Calculated properties

PET-MAD-S 1.6 (machine-learned potential) gives rutile WO2 (at 3 gigapascals) an average volume per atom of 10.9 Å³ per atom. Experimentally, WO2 (P21/c) at ambient pressure has a volume of 11.09 Å³/atom (diffraction). HSE06 hybrid DFT predicts that TaGe2 (space group Pnma) has an average volume per atom of 16.8 Å³ per atom. In experiments on TaGe2 (P6222), the volume is 15.79 Å³/atom (diffraction). PET-MAD-S 1.6+D3(BJ) (machine-learned potential) predicts that ZrTiSnS6 (space group R3) ((0001) plane strained biaxially by +2%) has an average volume per atom of 22.3 Å³ per atom. WC predicts that AuSbAs (space group P213) has an average volume per atom of 22.9 Å³ per atom. WC gives PbGe3 (space group P-4m2) ((110) plane strained biaxially by +1%) an average volume per atom of 27.3 Å³ per atom. GFN1-xTB (tight binding) gives ordered Ga0.2Al0.8P0.2As0.8 (space group Imm2) an average volume per atom of 22.0 Å³ per atom. r2SCAN meta-GGA gives Ag2CdSiS2Se2 (space group C2) (+0.8% biaxial strain in the (001) plane) an average volume per atom of 24.0 Å³ per atom. DFT (PBEsol) predicts that TiIr4In3 (space group I4/mmm) has an average volume per atom of 16.0 Å³ per atom.